Computed values

## cubic perovskite rubidium calcium hydride, silver replacing calcium, 1 out of 8
BLYP results
theoretical widest gap near the Fermi level: 1.776 eV
theoretical gap between filled and empty levels: 0.000 eV

## Ti3SeO8 in P1
DFT-LDA results
theoretical widest gap near the Fermi level: 2.464 eV
theoretical gap between filled and empty levels: 2.464 eV

## scheelite-type yttrium orthovanadate in I41/a
DD-RSH-CAM results
theoretical widest gap near the Fermi level: 5.995 eV
theoretical gap between filled and empty levels: 5.995 eV
lab value: YVO4 (I41/amd): optical gap 4.0 eV (absorption edge, approximate)

## Ba2TiSnO6 in Fm-3m, selenium replacing oxygen, 1 out of 24
vdW-DF-cx results
theoretical widest gap near the Fermi level: 2.144 eV
theoretical gap between filled and empty levels: 2.144 eV

## Sn5S4Se6 in P3m1, neutral S vacancy (site 4 of 4), 45-atom cell
HSE06+D3 results
theoretical widest gap near the Fermi level: 1.297 eV
theoretical gap between filled and empty levels: 1.297 eV
lab value: undoped SnS0.8Se1.2 (alloy, P-3m1): optical gap 1.53 eV (300 K, piezoreflectance)

## SrY2Te4 in Cmcm
evGW0@PBEsol results
theoretical widest gap near the Fermi level: 1.240 eV
theoretical gap between filled and empty levels: 1.240 eV

## Cd3ZnS3Te in P3m1
HSE06 hybrid DFT results
theoretical widest gap near the Fermi level: 0.621 eV
theoretical gap between filled and empty levels: 0.621 eV

## Na2HOBr in P21/m, neutral sodium-site vacancy (4-fold site), 30-atom supercell
GGA-PBEsol results
remark: doubtful: the moment doesn't fit the electron count, so bands are partly filled on this k-mesh
theoretical widest gap near the Fermi level: 3.564 eV
theoretical gap between filled and empty levels: 0.000 eV

## In6GaP7 in P1, neutral indium-site vacancy (site 2 of 3), 28-atom supercell
HSE06 hybrid DFT results
theoretical widest gap near the Fermi level: 0.415 eV
theoretical gap between filled and empty levels: 0.185 eV
largest spin moment on one atom: 0.485 μB

## ordered CdSe0.6Te0.4 in I-4m2, neutral selenium-site vacancy (site 2 of 2), 30-atom supercell
HSE06 hybrid DFT results
theoretical widest gap near the Fermi level: 1.774 eV
theoretical gap between filled and empty levels: 1.774 eV
lab value: CdSe0.6Te0.4 (hexagonal, P63mc): band gap 1.55 eV (film, optical absorption)

## YMn3Al4O12 in Im-3, Zn substituting for Mn, 1 in 6
r2SCAN meta-GGA results
remark: not the ground state; doubtful
theoretical widest gap near the Fermi level: 2.343 eV
theoretical gap between filled and empty levels: 0.044 eV

## antiferrodistortive strontium titanate, magnesium replacing titanium, 1 out of 8
HSE06 hybrid DFT results
remark: doubtful: the moment doesn't fit the electron count, so bands are partly filled on this k-mesh
theoretical widest gap near the Fermi level: 3.041 eV
theoretical gap between filled and empty levels: 0.000 eV
net spin moment of the cell: 1.5 μB
largest spin moment on one atom: 0.096 μB
lab value: undoped SrTiO3 (perovskite, I4/mcm): band gap 3.26 eV (single crystal, 3 K, optical absorption)

## SbSeCl, iodine replacing chlorine in a sheet, 1 out of 12
r2SCAN meta-GGA results
theoretical widest gap near the Fermi level: 1.515 eV
theoretical gap between filled and empty levels: 1.515 eV

## melilite-type Ba2CuGe2O7, fluorine replacing oxygen (next to 2 Ge), 1 out of 28
HSE06 hybrid DFT results
remark: doubtful: the run may have ended in a false, metastable or unconverged electronic or spin state
theoretical widest gap near the Fermi level: 2.934 eV
theoretical gap between filled and empty levels: 0.000 eV
largest spin moment on one atom: 0.603 μB

## LiLa2FeO6 in R-3, sulfur replacing oxygen, 1 out of 24
RS-DDH results
remark: not the ground state
theoretical widest gap near the Fermi level: 1.841 eV
theoretical gap between filled and empty levels: 1.841 eV
net spin moment of the cell: 12 μB
largest spin moment on one atom: 2.731 μB

## wurtzite-stannite copper zinc silicon selenide, antimony replacing copper, 1 out of 8
r²SCAN+SOC results
theoretical widest gap near the Fermi level: 0.576 eV
theoretical gap between filled and empty levels: 0.576 eV
lab value: undoped Cu2ZnSiSe4 (wurtz-stannite, Pmn21): band gap 2.2 eV (300 K, indirect)

## Ba3GeO5 in P-43m
HSE06 hybrid DFT results
theoretical widest gap near the Fermi level: 3.863 eV
theoretical gap between filled and empty levels: 3.863 eV

## HgGa2Se3Te in P1, neutral Te vacancy, 35-atom cell
HSE06 hybrid DFT results
theoretical widest gap near the Fermi level: 1.893 eV
theoretical gap between filled and empty levels: 1.893 eV

## SnP2O6F2 in P-3
TM results
theoretical widest gap near the Fermi level: 4.861 eV
theoretical gap between filled and empty levels: 4.861 eV

## Li2ScRhO4 in P2/m
TPSSh results
theoretical widest gap near the Fermi level: 2.581 eV
theoretical gap between filled and empty levels: 2.581 eV

## MgBi2F12 in P-1, chlorine replacing fluorine (site 4 of 6), 1 out of 24
HISS results
theoretical widest gap near the Fermi level: 5.690 eV
theoretical gap between filled and empty levels: 3.911 eV

## Ga7P6As in R3
M06 results
theoretical widest gap near the Fermi level: 2.757 eV
theoretical gap between filled and empty levels: 2.757 eV

## AgAlS2 (silver aluminum sulfide) in P3m1, sodium replacing silver, x_Na = 11.1%
GW (G₀W₀@r²SCAN) results
theoretical widest gap near the Fermi level: 3.005 eV
theoretical gap between filled and empty levels: 3.005 eV
lab value: undoped AgAlS2 (I-42d): band gap 3.13 eV (single crystal, room-temperature gap)

## PbBrI in R-3m, neutral lead interstitial, 24-atom supercell
evGW@r²SCAN results
remark: doubtful
theoretical widest gap near the Fermi level: 1.760 eV